DFT results

## SnBi2Te4 (tin bismuth telluride) [R-3m]
r2SCAN+rVV10 results
frequency of the lowest Γ-point optical mode (negative values denote imaginary frequencies): 28.78 cm⁻¹

## La3In2Ge (lanthanum indium germanide) [P-3m1]
MACE-MPA-0 (machine-learned potential) results
G_Hill: 13.94 GPa
modulus of elasticity (Hill average): 38.42 GPa
elastic tensor component C11: 73.88 GPa
elastic tensor component C12: 51.26 GPa
elastic tensor component C13: 31.34 GPa
elastic tensor component C33: 95.16 GPa

## InScAl2Sb4 (indium scandium aluminum antimonide) [I-4], in the InGaAl2Sb4 lattice
DFT-r2SCAN results
remark: without LO-TO splitting
highest optical phonon frequency at Γ: 327 cm⁻¹

## ScNi5 intermetallic [F-43m], biaxially strained by +0.8% in the (111) plane
PET-OMAD-S (machine-learned potential) results
strain energy per atom: 1.572 meV atom⁻¹
direction-averaged in-plane stress σip (positive for tension): 2.573 GPa

## Cu3Au-type Pd3Sn, biaxially strained by +3.6% in the (001) plane
DFT-r2SCAN results
frequency of the lowest Γ-point optical mode (negative values denote imaginary frequencies): 73.37 cm⁻¹

## AlB2N3 [I-4m2], biaxially strained by +0.5% in the (001) plane
RS-DDH results
calculated minimum direct band gap: 5.399 eV

## CdZnSeTe [R3m], biaxially strained by +1.6% in the (10-10) plane
DFT (LDA) results
calculated band gap: 0.5 eV

## IrCuAl4 [C2/m]
optB88-vdW results
calculated band gap: 0.0 eV

## Ba4OSe3 [R-3m]
SevenNet-l3i5 (machine-learned potential) results
frequency of the lowest Γ-point optical mode (negative values denote imaginary frequencies): -102.1 cm⁻¹

## MgMn2Hg2Te5 (magnesium manganese mercury telluride) [Imm2]
DFT-r2SCAN results
remark: not the ground state
electron band mass: 0.23 mₑ

## ScGaCO [R-3m]
DFT-HSE06 results
mean atomic volume: 12 Å³/atom

## r-boron monosulfide
HSE06+BSE results
Eb (lowest direct exciton): 0.328 eV
lowest bright exciton energy: 3.752 eV
refractive index at 589 nm including excitonic effects: 2.702

## Sr2HfPtO6 (strontium hafnium platinum oxide) [C2/m]
RS-DDH results
calculated band gap: 3.7 eV

## In6BiSbTe4 [C2/m]
SevenNet-l3i5 (machine-learned potential) results
mean atomic volume: 31 Å³/atom

## aluminum orthovanadate (AlVO4) [Cmcm]
r2SCAN+rVV10 results
remark: doubtful
electron band mass: 2.37 mₑ

## In2Al2P3As [P-4m2]
DFT-HSE06 results
unit-cell edge length a: 4.052 angstrom
lattice parameter c: 11.48 angstrom
volumetric mass density: 3.978 g/cm3
average nearest-neighbor distance ⟨dNN⟩: 2.460 angstrom
distance from aluminum to the closest atom in its first coordination shell: 2.398 angstrom
distance from Al to its farthest first-shell neighbor: 2.409 angstrom

## C40 vanadium disilicide, +1.5% [11-20]/[1-100] shear strain
SevenNet-l3i5 (machine-learned potential) results
frequency of the lowest Γ-point optical mode (negative values denote imaginary frequencies): 122.0 cm⁻¹

## Ti4AgAl5 [P4/mmm]
DFT-r2SCAN results
calculated band gap: 0.0 eV

## Au3Ag3Al2 intermetallic [P-62m]
DFT-r2SCAN results
calculated band gap: 0.0 eV

## Zn4SSe2Te [Pmm2]
DFT-HSE06 results
mean atomic volume: 24 Å³/atom

## cubic barium plumbate
TM results
mean atomic volume: 16 Å³/atom
expt.: BaPbO3 (C2/m): volume = 15.47 Å³/atom (diffraction)

## WCoCu intermetallic [Imm2]
DFT-PBEsol results
mean atomic volume: 12 Å³/atom

## HgZn5Se2Te4 [P3m1]
Stillinger-Weber (force field) results
frequency of the lowest Γ-point optical mode (negative values denote imaginary frequencies): 27.48 cm⁻¹

## tin diiodide (SnI2) [P3m1]
DFT-HSE06 results
calculated band gap: 2.3 eV
expt.: SnI2 (C2/m): optical gap = 2.57 eV (the direct exciton band, at 13 K, by polarised reflectivity, on a single crystal)